First-principles data

cubic CaAl2 in #227, on the lattice of CaIr2; PBE; calculated energy band gap 0.0 eV
rhombohedral Mg2AsI in #160, +3% uniaxial strain along [11-20]; HSE06@PBE; calculated energy band gap 1.4 eV
alpha-cristobalite-like CO2; PBEsol; calculated energy band gap 6.5 eV
LaBiAl2O6 in P4/nbm; LDA; calculated energy band gap 2.8 eV
orthorhombic BrF3 in #36; r²SCAN+D3(BJ); calculated energy band gap 2.7 eV
SnSi5C6 in P3m1; GFN1-xTB (tight binding); calculated energy band gap 1.8 eV
tetragonal YAgTe2 in #113, +1% uniaxial strain along [110]; WC; calculated energy band gap 0.8 eV
ZrSe2, sheet, +6% uniaxial strain in its plane, at right angles to a shortest lattice vector, other dimensions held; PBEsol; calculated energy band gap 0.5 eV
MnP-type NiSi, -1.2% uniaxial strain along [001]; LDA; calculated energy band gap 0.0 eV [measured: unstrained NiSi (Pnma): band gap 0 eV (a metal, no gap)]
In2AlAsSb2 in F222, -3% biaxial strain in the (001) plane; PBEsol; calculated energy band gap 0.0 eV
tetragonal Sc2O2Te in #139, +2% uniaxial strain along [001]; HSE06; calculated energy band gap 0.6 eV
Hg2Cd2SeSTe2 in Pmm2; HSE06+D3(BJ); calculated energy band gap 0.7 eV
cubic antiperovskite Ca3SnO, +1.5% uniaxial strain along [001]; WC; calculated energy band gap 0.0 eV
lonsdaleite (C) in P63/mmc; HSE06; calculated energy band gap 4.4 eV [measured: C (diamond, Fd-3m): band gap 5.5 eV (bulk)]
SnSiC2 in P63mc, +0.75% uniaxial strain along [11-20]; PBEsol; calculated energy band gap 1.5 eV
HfSnTe4 in Imma; HSE06; calculated energy band gap 0.0 eV
trigonal InGa5N6 in #156, +1.5% biaxial strain in the (0001) plane; r²SCAN; calculated energy band gap 1.2 eV
SbBN2 in R3, on the lattice of AlBN2; LDA; calculated energy band gap 1.2 eV
hexagonal PbLa3As3S in #187; r²SCAN (remark: doubtful: so small a gap may close between the k-points); calculated energy band gap 0.0 eV
hexagonal V2NbN3 in #174, +2.25% biaxial strain in the (0001) plane, other dimensions held; r²SCAN; calculated energy band gap 0.0 eV
VS2, nanosheet, +2.4% biaxial strain in its plane; PBEsol; calculated energy band gap 0.0 eV
orthorhombic Ti3VSi2Ge2 in #47, +1.6% biaxial strain in the (001) plane; PBEsol; calculated energy band gap 0.0 eV
Cs2Pb2Cl3I3 in P-4m2; HSE06@PBE; calculated energy band gap 2.0 eV
hexagonal WMo2N3 in #187, -1% biaxial strain in the (11-20) plane; r²SCAN; calculated energy band gap 0.0 eV